Simulation summary

DFT-PBE run on rhombohedral NaLiTaNbO6 [R3] (remark: doubtful: it includes the strain energy of another functional's geometry) finished: heat of formation = -2.57 eV per atom
DFT-PBE run on Ni3Hg2Ga [P4/mmm] finished: lowest optical phonon frequency at Γ (imaginary shown as negative) = 59.44 1/cm
MACE-MPA-0 (machine-learned potential) run on tetragonal CaAu2Se4 [I41/a] finished: cell volume per atom = 25.4 Å³ per atom
rev-vdW-DF2 run on MgFeO3 [R-3] finished: near-E_F spin polarization = -100 %, highest spin magnetic moment among all atomic sites = 1.675 μB
PET-OMat-S (machine-learned potential) run on hexagonal ReB2, ε = +2% along [1-100], all other strain components zero finished: lowest optical phonon frequency at Γ (imaginary shown as negative) = 146.8 1/cm
DFT-PBEsol run on monoclinic Ti2Nb3MoN6 [Cm] finished: density of states N(E) averaged over approximately E_F ± 0.4 eV = 0.436 states/eV per atom
DFT (LDA) run on tetragonal Sc2V2GeSi [P4mm], ε = +2% along [100], all other strain components zero finished: net spin moment = 0.00 μ_B/atom
rev-vdW-DF2 run on In8Se7S [Pm] finished: cell volume per atom = 29.5 Å³ per atom
DFT-PBE run on tetragonal NaScZr2O6 [I-42m] (remark: doubtful) finished: electron band mass = 2.33 m_0
PBE+D3(BJ) run on trigonal Sb2TeSe [P3m1], -1% equibiaxial strain in (0001) finished: cell volume per atom = 28.6 Å³ per atom
DFT-PBEsol run on cubic SnS2 [Pa-3] finished: density ρ = 4.856 g/cc, average nearest-neighbor distance ⟨d_NN⟩ = 2.578 Å, a-axis lattice constant = 6.301 Å, average Sn-site bond length (6 nearest neighbors) = 2.578 Å [expt.: SnS2 (P-3m1): density 4.5 g/cm³ (288 to 298 K)]
PBE+D3(BJ) run on zincblende AlSb, [110] axis strained uniaxially by -0.8% finished: cell volume per atom = 29.1 Å³ per atom [expt.: unstrained AlSb (F-43m): volume 28.86 Å³/atom (diffraction)]